Calculated properties

When CoFe7 [Cmmm] is calculated with MEAM (force field), the volume per atom is 11.7 A^3/atom.

We ran PBEsol on beta-brass (CuZn) [Pm-3m] and found that its volume per atom is 12.3 A^3/atom. When it is measured, the volume is 12.77 Å³/atom (diffraction).

When cubic perovskite BTO (+0.5% uniaxial strain along [110]) is calculated with PET-OMAD-S+D3(BJ) (machine-learned potential), the volume per atom is 12.3 A^3/atom. As measured, unstrained BaTiO3 (Pm-3m) has a volume of 12.86 Å³/atom (diffraction).

We ran PBEsol on Sn2Cd3Pt3 [Pm] (-1% biaxial strain in the (001) plane) (remark: doubtful) and found that its elastic strain energy is 1.230 meV/atom.